{"formula": "orthorhombic CsSmCdSe₃", "sg": "Cmcm", "xc": "r²SCAN", "formation energy per atom [eV atom⁻¹]": -1.62}
{"formula": "hexagonal Zr₇Ir₃", "sg": "P6₃mc", "xc": "r²SCAN", "formation energy per atom [eV atom⁻¹]": -0.66}
{"formula": "Rb2SnI6", "sg": "Fm-3m", "xc": "r²SCAN", "formation energy per atom [eV atom⁻¹]": -1.01}
{"formula": "orthorhombic La₂TiO₅", "xc": "r2SCAN+U+rVV10", "formation energy per atom [eV atom⁻¹]": -3.71}
{"formula": "La4Ir6O19", "sg": "I23", "xc": "r²SCAN", "formation energy per atom [eV atom⁻¹]": -1.90}
{"formula": "rhombohedral Bi₂FeGaO₆", "sg": "R3", "xc": "r2SCAN+U", "formation energy per atom [eV atom⁻¹]": -1.63}
{"formula": "cubic Ca₃PbSe₄", "sg": "Pm-3m", "xc": "r2SCAN+rVV10", "formation energy per atom [eV atom⁻¹]": -1.91}
{"formula": "Mn", "sg": "Im-3m", "xc": "OFR2", "formation energy per atom [eV atom⁻¹]": 0.09, "observed": "Mn (β, P4332): formation enthalpy = 2 kJ/mol, or 0.021 eV/atom (298 K)"}
{"formula": "orthorhombic Sc₃Al₂B₂", "sg": "Cmmm", "xc": "r²SCAN", "formation energy per atom [eV atom⁻¹]": -0.64}
{"formula": "Ag3P11", "sg": "Cm", "xc": "r²SCAN", "formation energy per atom [eV atom⁻¹]": -0.06}
{"formula": "tetragonal LiPrGe", "sg": "P4/nmm", "xc": "r²SCAN", "formation energy per atom [eV atom⁻¹]": -0.76}
{"formula": "Ni3Ti-type TiPd₃", "xc": "r²SCAN", "formation energy per atom [eV atom⁻¹]": -0.66, "observed": "formation enthalpy = -260 kJ/mol (powder, direct synthesis calorimetry)"}